Ca2TeF2 (P-3m1); LDA (remark: doubtful); hole mass (harmonic mean over directions): 0.549 m_e
Zr3O (R-3c), (11-20)-plane biaxial strain: +3%; vdW-DF2; volume: 19.6 Å³ per atom; vs experimental value: unstrained Zr3O (R-3c): volume 17.83 Å³/atom (diffraction)
SrLi2Ni (Cmcm); PET-OMat-S (machine-learned potential); bulk modulus: 26 GPa
chalcopyrite-type CuPN2, (001)-plane biaxial strain: +2.4%; HSE06; theoretical smallest direct gap: 3.811 eV; median energy of the optical transitions: 9.961 eV; energy relative to the unstrained cell: 8.351 meV/atom; mean in-plane stress, positive in tension: 5.877 GPa